When orthorhombic Cd1 Cu1 O4 V1 (Cmcm) is calculated with HSE, the computed direct gap E<sub>g</sub>^dir is 2.43 eV and the computed band-gap energy (incl. SOC) is 2.33 eV. We ran r²SCAN+rVV10 on tetragonal S1 Si3 Th4 (I4/mmm) and found that its net spin moment is 0.00 μ_B/atom. When MgHf3N4 (Pm-3m) is calculated with r²SCAN, the bulk modulus is 260 GPa. When orthorhombic Co1 Ru1 (Pmma) is calculated with r²SCAN, the average energy of a set of vacancies is 2.06 eV. We ran r²SCAN+rVV10 on tetragonal Nb5 Ta2 (I4/mmm) and found that its computed energy band gap is 0.00 eV. We ran band alignment in G0W0 (on r²SCAN's bands) on the (100) surface plane of orthorhombic Ca3 O7 Sn2 (Cmc2<sub>1</sub>) and found that its EA (G0W0) is 1.37 eV. When spinel CdAl<sub>2</sub>Se<sub>4</sub> is calculated with r²SCAN+rVV10, the shear modulus is 29 GPa and the E is 76 GPa. We ran G0W0 from r²SCAN, with the vacuum from r²SCAN on the (21-34) surface plane of rhombohedral Er1 O6 Sm3 (R-3) (remark: about 0.3 eV less on a face of like energy; 4f levels left out) and found that its EA (G0W0, most stable surface) is 0.33 eV and its G₀W₀ ionization energy (IE) of the lowest-energy facet is 6.38 eV. We ran r²SCAN on the (112) surface of Ti2SiAs3 (P-4m2) and found that its surface energy is 1.05 J/m2. When Th4Ge3Sb (Cmmm) is calculated with RPBE, the E<sub>ad</sub> of O using RPBE is -1.266 eV. We ran RPBE on the (010) surface plane of orthorhombic N1 Zn1 Zr2 (Cmcm) (slab: large) and found that its RPBE adsorption energy of OH is -1.241 eV. We ran r²SCAN+rVV10 on the (110) surface plane of tetragonal N3 Y1 Zr2 (I4/mmm) and found that its E<sub>vac</sub> − E<sub>F</sub> is 1.88 eV. When trigonal O6 Ta1 Ti2 (P-31m) is calculated with r²SCAN, the bulk modulus is 242 GPa. We ran GGA-PBEsol on trigonal Ca1 Cd4 Te5 (P3m1) and found that its atomic volume is 35.8 Å^3/atom. When a neutral Pt vacancy in Ni12Pt2Si7 (P-6) (Pt-rich) is calculated with r²SCAN, the formation energy is 0.74 eV. When monoclinic Al3 V2 (C2/m) is calculated with r²SCAN, the bulk modulus is 140 GPa. We ran r²SCAN on the (001) surface of NaYMg30O32 (P4/mmm) and found that its surface energy is 0.97 J/m2. We ran r²SCAN on BaCu2SiS4 (P3121) (remark: no self-trapped carrier was found) and found that its energy gain upon hole self-trapping is 0.00 eV. We ran a hybrid's calculation of manganese's light (HSE06 ΔSCF on r²SCAN+U's structure, scaled to measurement) on dolomite CaMg(CO<sub>3</sub>)<sub>2</sub> (R-3) (ion: Mn2+, site: Ca) and found that its Mn²⁺ photoluminescence (PL) energy is 2.174 eV. When antimonselite (Sb<sub>2</sub>Se<sub>3</sub>) is calculated with r²SCAN+rVV10, the atomic volume is 27.8 Å^3/atom. Experiment gives it a volume of 26.92 Å³/atom (diffraction). We ran r²SCAN+rVV10 on BaCuSn3 (I4mm) and found that its atomic volume is 26.4 Å^3/atom. We ran r²SCAN on the (121) surface of Hf5MoSi4 (P4/m) and found that its r²SCAN adsorption energy E<sub>ads</sub> of molecularly adsorbed H<sub>2</sub>O is -1.39 eV. We ran r²SCAN on the (11-1) surface of Mn2Al2As (C2/m) and found that its surface energy is 0.82 J/m2. When orthorhombic Ba1 F4 Fe1 (Cmc2<sub>1</sub>) is calculated with r²SCAN, the maximum local magnetic moment is 3.36 μB, the saturation magnetisation μ_0M_s is 0.00 T and the energy of the lowest non-ferromagnetic order relative to the ferromagnetic state is -31 meV per magnetic atom. Measurements on it find an ordered moment of 4.2 μB (for Fe). We ran r²SCAN on the (150) surface plane of orthorhombic Al4 Mg1 Ni1 (Cmcm) (no spin) and found that its surface energy is 1.20 J/m2. When SrCu5Al7 (Imm2) is calculated with r²SCAN, the bulk modulus is 103 GPa. We ran r²SCAN on LiRh31 (Pm-3m) and found that its computed energy band gap is 0.00 eV. When tetragonal Ag1 Sc2 Si2 (P4/mbm) is calculated with r²SCAN, the shear modulus is 68 GPa and the E is 167 GPa. We ran r²SCAN on the (111) surface plane of Heusler Co<sub>2</sub>VSi and found that its E<sub>vac</sub> − E<sub>F</sub> is 4.84 eV. When tetragonal Co3 Mn5 (P4/mmm) is calculated with r²SCAN, the net spin moment is 0.51 μ_B/atom. We ran HSE on SrSi7As10 (P1) and found that its computed energy band gap is 1.27 eV. When tetragonal Ba7 Cu16 Ho1 O16 (I-42m) is calculated with r²SCANh, the ρ is 6.22 g/cm³ and the decomposition energy (negative if stable) is 81 meV/atom.